trigonal Ta₂Nb₃VC₃ [P3m1]
functional: r²SCAN
lattice constant a: 3.093 Å
c-axis length: 14.65 Å
density: 9.948 g/cm³
average nearest-neighbor distance: 2.161 Å

hexagonal ordered Sn₀.₅Ge₀.₅ [P6̄m2]
functional: r²SCAN
lattice constant a: 4.315 Å
c-axis length: 7.137 Å
density: 5.522 g/cm³
average nearest-neighbor distance: 2.565 Å
shortest Sn–X distance (X in the first shell): 2.650 Å
longest center-to-vertex distance in the Sn coordination polyhedron: 2.848 Å

tetragonal Mg₃BN₃ [P4/mmm], (001) plane strained biaxially by -1%
functional: r²SCAN
lattice constant a: 3.046 Å
c-axis length: 7.876 Å
density: 2.857 g/cm³
average nearest-neighbor distance: 1.749 Å
shortest N–X distance (X in the first shell): 1.339 Å
longest center-to-vertex distance in the N coordination polyhedron: 2.154 Å
observed: Mg3BN3 (hexagonal, Mg3BN3(I), low-pressure phase, P63/mmc): density = 2.4 g/cm³ (calculated from lattice parameters)

rhombohedral La₂AsTe [R3̄m]
functional: r²SCAN
lattice constant a: 4.446 Å
c-axis length: 22.39 Å
density: 6.241 g/cm³
average nearest-neighbor distance: 3.118 Å

orthorhombic Ba₄SbCl₅ [Immm]
functional: r²SCAN
lattice constant a: 4.929 Å
b: 8.791 Å
c-axis length: 17.68 Å
density: 3.677 g/cm³
average nearest-neighbor distance: 3.181 Å

monoclinic ordered NbSe₀.₇₅S₁.₂₅ [Cm]
functional: rVV10
lattice constant a: 11.95 Å
b: 6.901 Å
c-axis length: 6.108 Å
density: 5.069 g/cm³
average nearest-neighbor distance: 2.537 Å
angle β between the conventional lattice vectors a and c: 90.75 °

orthorhombic ordered Mg₃Si₀.₅Sn₀.₅ [Amm2]
functional: r²SCAN
remark: doubtful: the k-mesh, or the interpolation on it, may be too coarse
lattice constant a: 5.043 Å
b: 6.264 Å
c-axis length: 10.75 Å

Ga3B2P3Sb2 [R3m], +1% biaxial strain in the (0001) plane
functional: r²SCAN
lattice constant a: 3.831 Å
c-axis length: 46.99 Å
density: 4.732 g/cm³
average nearest-neighbor distance: 2.263 Å
shortest B–X distance (X in the first shell): 1.970 Å
longest center-to-vertex distance in the B coordination polyhedron: 2.283 Å

tetragonal Ta₅Rh [P4/mmm], (001) plane strained biaxially by +2%
functional: r²SCAN
lattice constant a: 3.323 Å
c-axis length: 9.543 Å
density: 15.88 g/cm³
average nearest-neighbor distance: 2.829 Å
shortest Ta–X distance (X in the first shell): 2.807 Å
longest center-to-vertex distance in the Ta coordination polyhedron: 3.323 Å

rock-salt CaSe [Fm-3m], +1.5% uniaxial strain along [111]
functional: r²SCAN
lattice constant a: 5.958 Å
density: 3.740 g/cm³
average nearest-neighbor distance: 2.979 Å
shortest Se–X distance (X in the first shell): 2.979 Å
longest center-to-vertex distance in the Se coordination polyhedron: 2.979 Å
mean transverse normal strain: -0.378 %
observed: CaSe (Fm-3m): a = 5.91 Å (host lattice for dilute Eu2+ doping); unstrained CaSe (cubic, Fm-3m): density = 3.8 g/cm³ (298 K)

orthorhombic TiMoN₂ [Pmmn]
functional: r²SCAN
lattice constant a: 2.876 Å
b: 5.399 Å
c-axis length: 4.975 Å
density: 7.386 g/cm³
average nearest-neighbor distance: 2.127 Å

alpha-PbO2-type SnO2 [Pbcn], +2.4% biaxial strain in the (001) plane
functional: r²SCAN
lattice constant a: 4.846 Å
b: 5.881 Å
c-axis length: 5.136 Å
density: 6.840 g/cm³
average nearest-neighbor distance: 2.055 Å
shortest O–X distance (X in the first shell): 2.055 Å
observed: SnO2 (Pbcn): a = 4.714, b = 5.727, c = 5.214 Å (powder, X-ray diffraction, on the paper's own axes); unstrained SnO2 (cassiterite, P42/mnm): density = 6.9 g/cm³ (specific gravity)

tetragonal Sc₄IrAg₃ [P4/mmm]
functional: r²SCAN
lattice constant a: 3.313 Å
c-axis length: 13.88 Å
density: 7.579 g/cm³
average nearest-neighbor distance: 2.890 Å

Au3AgZn4 [R-3m], at 10 GPa
functional: r²SCAN
lattice constant a: 4.352 Å
c-axis length: 21.35 Å
density: 13.66 g/cm³
average nearest-neighbor distance: 2.644 Å
shortest Zn–X distance (X in the first shell): 2.632 Å
longest center-to-vertex distance in the Zn coordination polyhedron: 3.078 Å

zincblende MgSe [F4̄3m]
functional: r²SCAN
lattice constant a: 5.947 Å
density: 3.261 g/cm³
average nearest-neighbor distance: 2.575 Å
mean interatomic distance between magnesium and its 4 nearest neighbouring atoms: 2.575 Å
observed: MgSe (rock salt, Fm-3m): density = 4.2 g/cm³

tetragonal Ag₂GaBS₄ [I4̄]
functional: r²SCAN
lattice constant a: 5.610 Å
c-axis length: 9.545 Å
density: 4.693 g/cm³
average nearest-neighbor distance: 2.139 Å
mean shortest distance from S to any other atom: 1.940 Å

orthorhombic Ta₃Pb [Cmmm]
functional: GGA-PBEsol
lattice constant a: 6.260 Å
b: 6.451 Å
c-axis length: 3.703 Å
density: 16.66 g/cm³
average nearest-neighbor distance: 2.912 Å
mean interatomic distance between lead and its 12 nearest neighbouring atoms: 3.000 Å

rhombohedral SrNiAuZn [R3m]
functional: r²SCAN
lattice constant a: 4.325 Å
c-axis length: 15.91 Å
density: 7.896 g/cm³
average nearest-neighbor distance: 2.650 Å

1T-NbTe2 [P-3m1]
functional: r²SCAN+D3(BJ)
lattice constant a: 3.687 Å
c-axis length: 6.844 Å
density: 7.173 g/cm³
average nearest-neighbor distance: 2.796 Å
mean interatomic distance between niobium and its 6 nearest neighbouring atoms: 2.796 Å
observed: NbTe2 (P-3m1): a = 3.66 Å (nanostructure); NbTe2 (hexagonal): density = 7.6 g/cm³ (298 K)

CaRh2TlSi [I4mm], at 5 GPa
functional: r²SCAN
lattice constant a: 4.143 Å
c-axis length: 10.79 Å
density: 8.578 g/cm³
average nearest-neighbor distance: 2.541 Å

tetragonal BeZn₃O₄ [I4̄2m], pressure: 5 GPa
functional: HSE
lattice constant a: 4.346 Å
c-axis length: 8.543 Å
density: 5.540 g/cm³
average nearest-neighbor distance: 1.764 Å
shortest Be–X distance (X in the first shell): 1.649 Å
longest center-to-vertex distance in the Be coordination polyhedron: 1.649 Å

LaIrZn [P-6m2], +1.6% uniaxial strain along [1-100]
functional: r²SCAN
lattice constant a: 4.367 Å
c-axis length: 4.061 Å
density: 9.982 g/cm³
average nearest-neighbor distance: 2.721 Å
shortest Ir–X distance (X in the first shell): 2.495 Å
longest center-to-vertex distance in the Ir coordination polyhedron: 2.505 Å

CdSn2Se2Te [P3m1], -1.5% biaxial strain in the (0001) plane
functional: r²SCAN
lattice constant a: 4.223 Å
c-axis length: 10.60 Å
density: 6.444 g/cm³
average nearest-neighbor distance: 2.940 Å
shortest Sn–X distance (X in the first shell): 2.938 Å
longest center-to-vertex distance in the Sn coordination polyhedron: 3.091 Å

trigonal ordered In₀.₅Al₀.₅P [P3m1], -2.25% uniaxial strain parallel to [0001]
functional: r²SCAN
lattice constant a: 4.027 Å
c-axis length: 6.460 Å
density: 3.729 g/cm³
average nearest-neighbor distance: 2.400 Å
shortest P–X distance (X in the first shell): 2.341 Å
longest center-to-vertex distance in the P coordination polyhedron: 2.531 Å